Within PET-OMAD-S (machine-learned potential), the rubidium potassium zinc phosphide RbKZn₂P₂ (P-3m1, no. 164) (remark: without LO-TO splitting) is found to have a highest phonon wavenumber at q = 0 (without LO–TO splitting) of 319 cm^-1. Within PET-OMat-S (machine-learned potential), MnBi2O6 (P-31m) (remark: not the ground state) is found to have a compression modulus of 90 GPa. Within DFT-PBEsol, Ca₂AuO₂Cl (R-3m, no. 166) is found to have a mean atomic volume of 19 Å3/atom. the Rh-Ni-Zn compound Rh₂NiZn₄ (I4/mmm, no. 139) was studied in DFT-PBEsol, where its lowest zone-center optical phonon frequency (negative if imaginary) equals 57.85 cm^-1, its 300 K lattice-scattering resistivity in the basal plane equals 5.338 μΩ cm, its ρ_c (phonon-limited, 300 K) equals 8.975 μΩ cm, its λ equals 0.102 and its electron mean free path at 300 K equals 36.01 nm. MgCdB4C4 (P2/m) was studied in DFT-r2SCAN, where its ρ equals 3.780 g/cm3, its average nearest-neighbor distance equals 1.745 angstrom, its cell length a equals 4.647 angstrom, its b-axis length equals 2.771 angstrom, its c-axis length equals 7.778 angstrom and its conventional-cell β equals 90.33 °. Within r2SCAN+rVV10, mercuric bromide (HgBr₂) (P3m1, no. 156) (at the lattice parameters of CdBr₂) is found to have a lowest zone-center optical phonon frequency (negative if imaginary) of 12.83 cm^-1. the Mn-Pb compound Mn₃Pb (P6₃/mmc, no. 194) was studied in DFT-PBEsol, where its mean atomic volume equals 14 Å3/atom. Within r2SCAN+rVV10, the Ti-Mn-Ga compound TiMn₂Ga (Fm-3m, no. 225) (remark: doubtful) is found to have a mean atomic volume of 14 Å3/atom. gallium(III) selenide (Ga₂Se₃) (I4₁md, no. 109) was studied in SOGGA, where its mean atomic volume equals 27 Å3/atom. Experimentally, Ga2Se3 (Cc) has a volume of 24.56 Å³/atom (diffraction). Within PBEsol+SOC, the potassium copper iridium hydride K₂CuIrH₆ (P-3m1, no. 164) (-0.5% biaxial strain parallel to (0001)) is found to have a lowest zone-center optical phonon frequency (negative if imaginary) of -38.58 cm^-1. Within SevenNet-0 (machine-learned potential), the Au-Al compound Au₄Al₃ (I4/mmm, no. 139) (shear strain of +1.8% between the [110] and [001] directions) is found to have an E(ε) − E(0) of -3.449 meV/atom and a σ_shear of -0.611 GPa. L10 AuPd was studied in DFT (LDA), where its N(E) within ~0.4 eV of E_F equals 0.842 states/eV per atom. Sr2ZrTiO6 (C2/m) (+0.8% biaxial strain in the (001) plane) was studied in PBE0, where its calculated smallest direct gap equals 4.934 eV. Within DFT-HSE06, Au2CuSn (R3m) (-1% biaxial strain in the (10-10) plane) is found to have a calculated bandgap energy of 0.0 eV. Within DFT (LDA), B₅P₂AsBi₂ (C2, no. 5) is found to have a mean atomic volume of 15 Å3/atom. Within DFT-PBEsol, the Mg-Pd-Al compound Mg₃Pd₄Al₂ (P-3m1, no. 164) is found to have a N(E) within ~0.2 eV of E_F of 0.375 states/eV per atom. Within WC, In₇P₂As₂Sb₃ (R3m, no. 160) (remark: doubtful: it includes the strain energy of another functional's geometry) is found to have an enthalpy of formation of -0.1 eV atom⁻¹. Within SevenNet-0 (machine-learned potential), the Ti-In compound Ti₄In₃ (P6/mmm, no. 191) is found to have a mean atomic volume of 20 Å3/atom. Within PET-MAD-S 1.6 (machine-learned potential), AlB₂PAs₂ (Imm2, no. 44) (under 5 GPa) is found to have a mean atomic volume of 15 Å3/atom. Within MACE-MPA-0 (machine-learned potential), GaAl3N2P2 (P3m1) is found to have a lowest zone-center optical phonon frequency (negative if imaginary) of 82.41 cm^-1. Within DFT-r2SCAN, Co3N (P6322) (-0.75% uniaxial strain along [0001]) is found to have a total magnetic moment per atom of 0.9 μB/atom. Cd₂PbSSeTe (I4mm, no. 107) was studied in revTPSS, where its N(E) within ~0.2 eV of E_F equals 0.229 states/eV per atom. the Pd-Cu-Zn compound PdCuZn₂ (Pmmn, no. 59) was studied in PET-OMat-S (machine-learned potential), where its mean atomic volume equals 14 Å3/atom. Within DFT-r2SCAN, the rubidium rhenium chloride RbReCl₆ (R-3, no. 148) (+0.5% biaxial strain parallel to (10-10)) is found to have a total magnetic moment per atom of 0.2 μB/atom. Within DFT-PBEsol, the hafnium nickel sulfide Hf₂NiS₄ (Cm, no. 8) is found to have an enthalpy of formation of -1.4 eV atom⁻¹. Mn2BiSe (C2/m) was studied in HSEsol, where its calculated bandgap energy equals 0.0 eV. marcasite iron disulfide (Pnnm, no. 58) was studied in PET-OMAD-S (machine-learned potential), where its isotropic shear modulus μ (Hill approximation) equals 126.6 GPa, its VRH Young's modulus equals 301.7 GPa, its Hill-averaged Poisson ratio equals 0.192, its aggregate compressional wave velocity V_P equals 8.060 km s⁻¹, its isotropic aggregate V_S equals 4.977 km s⁻¹ and its Θ_D (elastic) equals 695.2 K. In experiments on FeS2 (Pa-3), the Debye temperature is 620 K (calorimetric, high-temperature value from specific heat). In experiments on FeS2 (pyrite, Pa-3), the shear modulus is 125.7 GPa (single crystal, 298 K), the Young's modulus is 299.9 GPa, the Poisson's ratio is 0.137, the longitudinal speed of sound is 8.4 km/s and the transverse speed of sound is 5.18 km/s (isotropic polycrystalline average). the Ti-Cu-Ag compound TiCu₂Ag (P4mm, no. 99) was studied in DFT-PBEsol, where its N(E) within ~0.2 eV of E_F equals 0.748 states/eV per atom, its average Fermi velocity equals 3.899 10⁵ m/s, its isotropic shear modulus μ (Hill approximation) equals 38.88 GPa, its VRH Young's modulus equals 106.8 GPa, its elastic tensor component C11 equals 163.5 GPa and its elastic tensor component C12 equals 117.8 GPa. BaB₂GeO₆ (R-3, no. 148) was studied in DFT (LDA), where its electron effective mass equals 1.24 mₑ. Zn₃HgS₂Se₂ (R3m, no. 160) was studied in DFT-r2SCAN, where its lowest zone-center optical phonon frequency (negative if imaginary) equals 27.44 cm^-1. the Ta-Pt compound Ta₅Pt (Cmmm, no. 65) was studied in MACE-MPA-0 (machine-learned potential), where its mean atomic volume equals 18 Å3/atom. Within MS-PBEl, chalcopyrite AgInSe2 (I-42d) is found to have an enthalpy of formation of -0.4 eV atom⁻¹. Experiment gives it a formation enthalpy of -241.8 kJ/mol.